Simulation summary

ordered CaZr0.5Ti0.5O3 in P4/mmm was studied in GGA-PBEsol, where its V/N equals 13 Å3/atom. In experiments on ZnS (P63mc), the volume is 19.71 Å³/atom (8-layer polytype, diffraction). Within PET-MAD-S 1.6+D3(BJ) (machine-learned potential), 8H-ZnS in P63mc is found to have a V/N of 19 Å3/atom. Within GGA-PBE, Na6CTe in P-6m2 is found to have a V/N of 26 Å3/atom. ordered InTe0.5Se0.25S0.25 in P3m1 was studied in vdW-DF-C09, where its V/N equals 32 Å3/atom. ordered Sn0.2Si0.3Ge0.5 in I-4m2 was studied in MACE-MPA-0 (machine-learned potential), where its V/N equals 24 Å3/atom. ordered Ge0.625Si0.375 in Pmm2 (ε_[100] = -1.5%, uniaxial) was studied in MACE-MPA-0 (machine-learned potential), where its V/N equals 22 Å3/atom. Measurements on SiC (P63mc) at ambient pressure find a volume of 10.34 Å³/atom (diffraction). Within GFN1-xTB (tight binding), 2H-SiC in P63mc (at 10 GPa) is found to have a V/N of 11 Å3/atom. Within GGA-PBEsol, Hf2SiN4 in Fd-3m (under biaxial strain of +1% in the (111) plane) is found to have a V/N of 12 Å3/atom. Measurements on unstrained MoTe2 (P63/mmc) find a volume of 24.96 Å³/atom (diffraction). MoTe2 in P21/m (+3% biaxial strain in the (001) plane) was studied in PBE+D3(BJ), where its V/N equals 25 Å3/atom. MnFeNi in Cm (ε_[010] = -1.5%, uniaxial) was studied in MEAM (force field), where its V/N equals 12 Å3/atom. Within GGA-PBEsol, Na2AgMnF6 in Fm-3m is found to have a V/N of 15 Å3/atom. Measurements on unstrained AlN (P63mc) find a volume of 10.43 Å³/atom (diffraction). zincblende AlN (under biaxial strain of -1% in the (111) plane) was studied in MEAM (force field), where its V/N equals 10 Å3/atom. Within GGA-PBE, wurtzite BeTe (remark: doubtful: the cell isn't fully relaxed) is found to have a V/N of 22 Å3/atom. In experiments on unstrained ZrO2 (P42/nmc), the volume is 11.16 Å³/atom (diffraction). ZrO2 in P42/nmc (ε_[100] = +0.8%, uniaxial) was studied in GGA-PBEsol, where its V/N equals 11 Å3/atom. ordered Mg0.5Zn0.5O in R-3m (under biaxial strain of +0.75% in the (0001) plane) was studied in GGA-PBE, where its V/N equals 10 Å3/atom. Within PBE+D3(BJ), PbSnCl6 in R3 is found to have a V/N of 29 Å3/atom.